formula	space group	system	theory	result	measured
GaSiO3	P-31m	(2-1-12) slab	DFT-r2SCAN	surface formation energy 1.3 J/m^2	-
Rb6MgBr8	Fm-3m	-	DFT-r2SCAN	B0 14 GPa	-
SiPN3	Pmn21	-	r2SCAN+rVV10	shear modulus μ 116 GPa; Young's modulus (Y) 276 GPa	-
Sr5Ta4O15	P-3m1	-	G₀W₀@r2SCAN	minimum direct band gap Eg (G0W0 on r2SCAN) 5.29 eV; energy of the minimum direct gap above Eg in r²SCAN-based G₀W₀ 0.05 eV	band gap 4.51 eV (powder, optical absorption)
Mn3Fe3Ga2	P-4m2	-	DFT-r2SCAN	shear modulus μ 42 GPa; Young's modulus (Y) 113 GPa	-
MnFePd6	P4/mmm	-	DFT-r2SCAN	mass density 10.66 g cm⁻³; formation energy ΔEcp relative to the most competing phases 0 meV atom⁻¹; cohesive energy 4.33 eV atom⁻¹; DOS at EF 0.65 per eV per atom	-
La4TaN5	I4	-	DFT-r2SCAN	average volume per atom 17 Å³ per atom	-
CaBe2Ge2-type SrPd2Sb2	-	(112) slab	DFT-r2SCAN	surface formation energy 0.7 J/m^2	-
Ca2Al3Si	R-3m	(20-25) slab	DFT-r2SCAN	surface formation energy 1.0 J/m^2	-
Fe3B2	P4/mbm	spin-paired calculation	DFT-r2SCAN	mass density 7.73 g cm⁻³; cohesive energy 5.12 eV atom⁻¹; DOS at EF 1.268 per eV per atom	-
BaO3	Aea2	-	DFT-r2SCAN	mass density 4.59 g cm⁻³; formation energy ΔEcp relative to the most competing phases 103 meV atom⁻¹; cohesive energy 4.11 eV atom⁻¹	-
Sr3RuO6	R-3	-	DFT-r2SCAN	B0 98 GPa	-
CuTaF6	P42/mcm	-	DFT-HSE06	computed minimum direct band gap 2.99 eV	-
Ca2ZnO3	Cmc21	-	DFT-r2SCAN	total magnetic moment per atom 0.0 μB/atom	-
Zr5Rh	Cmcm	(010) slab	DFT-r2SCAN	work function 3.5 eV	-
AgAsO3	R-3	-	DFT-HSE06	computed minimum direct band gap 2.21 eV	-